Simulation summary

Crystal  Symmetry  System  measured  Theory  Remark  Result
Te$_{5}$Ti  Cmcm, No. 63  -  -  vdW-DF-cx  -  calculated bandgap 0.00 eV
Ba2Zr7O16  R-3  -  -  DFT-r2SCAN  -  formation energy per atom -3.65 eV/atom
Cs$_{2}$Sb$_{3}$  Fmmm, No. 69  -  -  r2SCAN+rVV10  -  bulk modulus K 11 GPa
Ag$_{9}$C$_{3}$Ti$_{4}$  R$\bar{3}$m, No. 166  -  -  DFT-r2SCAN  -  ρ 8.30 g cm⁻³; energy relative to competing phases 33 meV atom⁻¹; electronic density of states at the Fermi level N(E$_{F}$) 0.31 per eV per atom
tantalum oxide tribromide  P4$_{2}$/mnm, No. 136  -  -  DFT-r2SCAN  -  bulk modulus K 19 GPa
BiCu$_{2}$O$_{4}$  P2/m, No. 10  -  -  r2SCAN+U  -  mean atomic volume 14.1 A^3/atom
MgMnGe  P4/nmm  double counting: fixed, bands: r2scan, kelvin: 600, wavelength: 5000  -  r2SCAN+DMFT at 600 K with a fixed double counting, paramagnetic, from the conductivity under 0.5 eV  -  plasma energy ħω_p from σ$_{1}$(ω) below 0.5 eV in dynamical mean-field theory 2.73 eV
Ge$_{3}$P$_{7}$Se$_{3}$  P2$_{1}$, No. 4  (101)-oriented surface  -  r2SCAN+rVV10  -  E$_{surf}$ 0.52 J/m2
perovskite bismuth indate  Pna2$_{1}$, No. 33  -  -  HSE06 with spin-orbit coupling  -  difference between the minimum direct gap and the fundamental gap (HSE06+SOC) 0.12 eV
CuITe$_{2}$Zn$_{2}$  P3m1, No. 156  -  -  DFT-r2SCAN  -  bulk modulus K 46 GPa
Ca$_{2}$GeHg$_{2}$O$_{12}$Ti$_{3}$  P2$_{1}$/c, No. 14  -  -  r2SCANh  without LO-TO splitting  maximum zone-center phonon frequency (no LO-TO splitting) 818 cm⁻¹
zinc silicon diarsenide  P$\bar{4}$2c, No. 112  temperature: 300  ZnSiAs2 (I-42d): thermal conductivity = 14 W/(m K) (300 K)  r2SCAN+rVV10  -  c-axis lattice thermal conductivity at room temperature from the Boltzmann transport equation with r2SCAN 21.17 W/(m·K)
Ga4Ge3SiSe4  R-3m  -  -  r2SCAN+D4  -  magnetization M 0.00 μB/atom
Ga$_{3}$GeTe$_{2}$  R3m, No. 160  -  -  r2SCAN+rVV10  -  bulk modulus K 34 GPa
Tl4Ni3PdO14  R-3m  -  -  r2SCAN+U  -  formation energy per atom -0.79 eV/atom
CaGe$_{2}$Se$_{4}$Sn  P$\bar{4}$m2, No. 115  -  -  r2SCAN+rVV10  -  mean atomic volume 24.8 A^3/atom